With r²SCAN+rVV10, we obtain for CsBaSrPt (P3m1) a calculated band gap of 0.00 eV.
With HSE06, we obtain for thiospinel CuRh2S4 a calculated band gap of 0.00 eV. When it is measured, the band gap is 0 eV (a metal, no gap).
With evGW0, we obtain for orthorhombic KH2PO4 a calculated band gap of 9.68 eV. Measurements on KH2PO4 (tetragonal paraelectric, I-42d) find a band gap of 7.6 eV.
With r²SCAN, we obtain for Ti3Al (P63/mmc) a calculated band gap of 0.00 eV. As measured, Ti3Al (P63/mmc) has a band gap of 0 eV (metallic, no gap).
With HSE06, we obtain for Na3VO4 (Pnma) a calculated band gap of 5.60 eV.
With an optimally tuned hybrid with spin-orbit coupling, we obtain for ZnAl2Te4 (I-4) a calculated band gap of 2.63 eV.
Calculations on CaGeCl6 (P312) with HSE06 yield a calculated band gap of 3.80 eV.
Calculations on YGeBr2Cl3 (P21/m) with HSE06 yield a calculated band gap of 4.44 eV.